Computed values

[r2SCAN+D3(BJ)] C6H7NO3 in P21/m (remark: doubtful: two programs disagree under rVV10): cell parameter along the b axis = 6.094 angstrom
[HSE06+D3] orthorhombic SiS2 in Ibam, +1% uniaxial strain along [001] (remark: doubtful: two programs disagree under rev-vdW-DF2): cell parameter along the b axis = 10.14 angstrom [expt.: SiS2 (Ibam): b = 9.545 Å (structure determination, on the paper's own axes)]
[r2SCAN+D3(BJ)] C6H22F4N2Sn in P-1 (remark: doubtful): cell parameter along the b axis = 6.290 angstrom
[DFT-r2SCAN] NiAu2 in #63 (remark: doubtful: two programs disagree under PBEsol): cell parameter along the b axis = 12.08 angstrom, unit-cell parameter c = 4.078 angstrom
[r2SCAN+D3(BJ)] C14H22CuN4 in #2, under 0.5 GPa pressure: cell parameter along the b axis = 8.758 angstrom, unit-cell parameter c = 10.51 angstrom, density = 1.610 g cm⁻³, ⟨dNN⟩ = 1.136 angstrom, minimum first-shell coordination distance d_min of C = 1.080 angstrom, distance from carbon to the furthest atom in its first coordination sphere = 1.508 angstrom [expt.: C14H22CuN4 (P-1): a = 7.916, b = 8.889, c = 10.77 Å (single crystal, 173 K, single-crystal diffraction, on the paper's own axes)]
[HSE06+D3] SbNO2F6 in #65 (remark: doubtful: two programs disagree under rev-vdW-DF2): cell parameter along the b axis = 7.376 angstrom [expt.: a = 6.812, b = 7.352, c = 5.566 Å (150 K, X-ray diffraction, on the paper's own axes)]
[DFT-r2SCAN] C4H7I2NS2 in Cc, +0.8% uniaxial strain along [010]: cell parameter along the b axis = 6.037 angstrom, density = 2.516 g cm⁻³, ⟨dNN⟩ = 1.410 angstrom, minimum first-shell coordination distance d_min of N = 1.321 angstrom, distance from nitrogen to the furthest atom in its first coordination sphere = 1.463 angstrom [expt.: C4H7I2NS2 (Cc): a = 16.121, b = 5.95, c = 13.105 Å (293 K, X-ray diffraction, on the paper's own axes)]
[DFT-r2SCAN] InRuGa in #63 (remark: doubtful): cell parameter along the b axis = 9.123 angstrom, average of the 14 shortest interatomic distances from the In site = 2.963 angstrom
[DFT-r2SCAN] Au3Al in #71 (remark: doubtful: two programs disagree under PBEsol): cell parameter along the b axis = 4.275 angstrom
[r2SCAN+D3(BJ)] C4H6 in #12 (remark: doubtful): cell parameter along the b axis = 6.193 angstrom, unit-cell parameter c = 3.951 angstrom [expt.: a = 7.159, b = 6.455, c = 4.078 Å (5 K, high-resolution neutron powder diffraction, on the paper's own axes)]
[DFT-PBEsol] Mn5Fe3 in #65: cell parameter along the b axis = 6.877 angstrom, density = 9.046 g cm⁻³
[HSE06+D3] arsenic trifluoride (AsF3) in #40 (remark: doubtful: two programs disagree under rev-vdW-DF2): cell parameter along the b axis = 7.453 angstrom, unit-cell parameter c = 5.113 angstrom, average of the 3 shortest interatomic distances from the As site = 1.748 angstrom
[r2SCAN+D3(BJ)] C8H5ClN4 in #2: cell parameter along the b axis = 9.876 angstrom, unit-cell parameter c = 11.27 angstrom, density = 1.615 g cm⁻³, ⟨dNN⟩ = 1.218 angstrom, minimum first-shell coordination distance d_min of N = 1.323 angstrom, distance from nitrogen to the furthest atom in its first coordination sphere = 1.339 angstrom [expt.: a = 3.755, b = 10.098, c = 11.314 Å (187 K, X-ray diffraction, on the paper's own axes)]
[r2SCAN+D3(BJ)] C14H12N2O4 in #2, under 1.5 GPa pressure (remark: doubtful: the cell's symmetry or starting geometry may have kept it from a lower structure): cell parameter along the b axis = 8.676 angstrom, unit-cell parameter c = 9.181 angstrom, density = 1.684 g cm⁻³, dilatation ΔV/V = -8.369 % [expt.: C14H12N2O4 (P-1): a = 3.804, b = 8.874, c = 9.876 Å (single crystal, 150 K, single-crystal diffraction, on the paper's own axes)]
[r2SCAN+D3(BJ)] N in P21, at 3 GPa: cell parameter along the b axis = 6.026 angstrom, density = 1.565 g cm⁻³, minimum first-shell coordination distance d_min of N = 1.106 angstrom, distance from nitrogen to the furthest atom in its first coordination sphere = 1.106 angstrom, dilatation ΔV/V = -23.50 % [expt.: N2 (face-centred cubic, Pa-3) at ambient pressure: density = 1.026 g/cm³ (single crystal)]
[r2SCAN+D3(BJ)] ZnHg3P8 in #12, ε_biax = +0.75% in the (100) plane: cell parameter along the b axis = 6.623 angstrom, ⟨dNN⟩ = 2.287 angstrom, minimum first-shell coordination distance d_min of Hg = 2.473 angstrom, distance from mercury to the furthest atom in its first coordination sphere = 2.485 angstrom
[DFT-PBEsol] Zn2OCl2 in #70 (remark: doubtful): cell parameter along the b axis = 9.890 angstrom
[DFT-r2SCAN] CaLi4P2 in #65 (remark: doubtful: two programs disagree under PBEsol): cell parameter along the b axis = 15.29 angstrom
[r2SCAN+D3(BJ)] C34H42N6NiS4 in P-1: cell parameter along the b axis = 8.160 angstrom, unit-cell parameter c = 15.86 angstrom, density = 1.371 g cm⁻³, ⟨dNN⟩ = 1.165 angstrom, minimum first-shell coordination distance d_min of C = 1.079 angstrom, distance from carbon to the furthest atom in its first coordination sphere = 1.465 angstrom
[r2SCAN+D3(BJ)] sulfur (S) in #58: cell parameter along the b axis = 9.113 angstrom, unit-cell parameter c = 14.53 angstrom, density = 2.085 g cm⁻³, ⟨dNN⟩ = 2.049 angstrom, minimum first-shell coordination distance d_min of S = 2.048 angstrom, distance from sulfur to the furthest atom in its first coordination sphere = 2.052 angstrom [expt.: a = 4.725, b = 9.104, c = 14.532 Å (diffraction, on the paper's own axes), density = 2.036 g/cm³ (S12 (orthorhombic))]
[r2SCAN+D3(BJ)] C4H9Cl2F3O3PSeSb in P21/c (remark: doubtful: two programs disagree under rVV10): cell parameter along the b axis = 11.10 angstrom, angle between the a and c axes of the conventional cell = 114.7 deg, average of the 3 shortest interatomic distances from the Se site = 1.628 angstrom
[DFT-HSE06] GaB3N2P2, sheet, -2% uniaxial strain in its plane, at right angles to a shortest lattice vector: cell parameter along the b axis = 5.144 angstrom, ⟨dNN⟩ = 1.610 angstrom, thickness between the outermost atoms = 3.452 angstrom, minimum first-shell coordination distance d_min of N = 1.376 angstrom, distance from nitrogen to the furthest atom in its first coordination sphere = 1.415 angstrom
[r2SCAN+D3(BJ)] PdAu2F5 in #12 (remark: doubtful): cell parameter along the b axis = 10.34 angstrom, minimum first-shell coordination distance d_min of Au = 2.078 angstrom, distance from gold to the furthest atom in its first coordination sphere = 2.078 angstrom
[DFT-r2SCAN] Cu3SeF8 in #21 (remark: doubtful): cell parameter along the b axis = 9.903 angstrom
[r2SCAN+D3(BJ)] C4H10Se in #1, ε_biax = +1.5% in the (010) plane (remark: doubtful): cell parameter along the b axis = 5.243 angstrom, unit-cell parameter c = 10.73 angstrom
[r2SCAN+D3(BJ)] InSeF in #12: cell parameter along the b axis = 3.854 angstrom, unit-cell parameter c = 5.957 angstrom, density = 5.561 g cm⁻³, ⟨dNN⟩ = 2.297 angstrom, angle between the a and c axes of the conventional cell = 113.6 deg
[HSE06+D3] C26H8Br2F14N2O4 in #2 (remark: doubtful: two programs disagree under rVV10): cell parameter along the b axis = 11.10 angstrom, unit-cell parameter c = 11.52 angstrom
[r2SCAN+D3(BJ)] C10H18Br2N4S2Sn in #2, +2.4% strain applied along the [010] axis: cell parameter along the b axis = 7.424 angstrom, ⟨dNN⟩ = 1.216 angstrom [expt.: C10H18Br2N4S2Sn (P-1): a = 8.641, b = 7.236, c = 7.337 Å (293 K, X-ray diffraction, on the paper's own axes)]
[r2SCAN+D3(BJ)] C3H3N3S3 in #2, under 1 GPa pressure: cell parameter along the b axis = 8.723 angstrom, unit-cell parameter c = 11.17 angstrom, density = 1.945 g cm⁻³, ⟨dNN⟩ = 1.265 angstrom, minimum first-shell coordination distance d_min of H = 1.023 angstrom, distance from hydrogen to the furthest atom in its first coordination sphere = 1.030 angstrom [expt.: C3H3N3S3 (P-1): a = 6.969, b = 8.807, c = 11.356 Å (single crystal, 173 K, single-crystal X-ray diffraction, on the paper's own axes)]
[r2SCAN+D3(BJ)] perfluoronaphthalene (C10F8), under 1.5 GPa pressure: cell parameter along the b axis = 6.051 angstrom, density = 2.295 g cm⁻³, ⟨dNN⟩ = 1.338 angstrom, minimum first-shell coordination distance d_min of F = 1.323 angstrom, distance from fluorine to the furthest atom in its first coordination sphere = 1.333 angstrom
[r2SCAN+rVV10] TiSeSN3Cl2 in #2 (remark: doubtful: two programs disagree under rev-vdW-DF2): cell parameter along the b axis = 6.957 angstrom
[rVV10] BN in Fmm2 (remark: doubtful): cell parameter along the b axis = 6.692 angstrom